ordered Ga₀.₅Al₀.₅N (P3m1, #156)
functional: r²SCAN
lattice parameter a: 3.147 Å
unit-cell edge length c: 15.27 Å
mass per unit volume: 4.745 g/cm^3
mean nearest-neighbour distance: 1.909 Å
minimum distance from Al to its nearest neighbors: 1.892 Å
distance from aluminum to the furthest atom in its first coordination sphere: 1.908 Å

TiFe₂PbO₆ (R3, #146)
functional: r²SCAN
total magnetic moment per atom: 0.00 μB per atom

AlFeLa₂O₆ (Fm3̄m, #225), at 6 GPa
functional: LAK
remark: doubtful: the run may have ended in a false, metastable or unconverged electronic or spin state
total magnetic moment per atom: 0.24 μB per atom

stishovite (SiO2) (P42/mnm), at 8 GPa
functional: HSE06@PBE
calculated bandgap: 7.89 eV
experimental value: SiO2 (P42/mnm) at ambient pressure: optical gap 8.75 eV (single crystal, 290 K, optical absorption threshold)

ordered Sn₀.₂₅Ge₀.₅₆₂₅Si₀.₁₈₇₅ (P3m1, #156)
functional: PET-MAD-S 1.6 (machine-learned potential)
arithmetic mean of the Voigt and Reuss shear moduli: 31.20 GPa
Young's modulus E in the Hill approximation: 79.23 GPa
elastic stiffness coefficient c11: 98.11 GPa
elastic stiffness coefficient c12: 37.12 GPa
elastic stiffness coefficient c13: 30.69 GPa
elastic stiffness coefficient c33: 124.8 GPa

Ni (Fm-3m)
functional: LDA
total magnetic moment per atom: 0.63 μB per atom
experimental value: saturation moment per atom 0.6 μB (bulk)

copper stannate (R32, #155)
functional: r²SCAN
average volume per atom: 11.3 Å^3/atom

SnHgSeTe (R3m, #160)
functional: GGA-PBE
average volume per atom: 28.5 Å^3/atom

NbCrPbSrO₆ (F4̄3m, #216)
functional: r²SCAN
total magnetic moment per atom: 0.30 μB per atom

PbGeC₂ (P4̄m2, #115), uniaxial strain ∥ [110]: +2%
functional: GGA-PBEsol
average strain perpendicular to the loading direction: -0.571 %

B1 lead sulfide, uniaxial strain ∥ [001]: -1.2%
functional: PET-OMat-S (machine-learned potential)
remark: without LO-TO splitting
highest optical phonon frequency at Γ: 68 cm⁻¹
experimental value: unstrained PbS (Fm-3m): highest zone-centre phonon 65.04 cm⁻¹ (300 K, zone-centre TO phonon)

Sn₂KI₅ (I4/mcm, #140)
functional: HSE06@PBE
calculated bandgap: 2.11 eV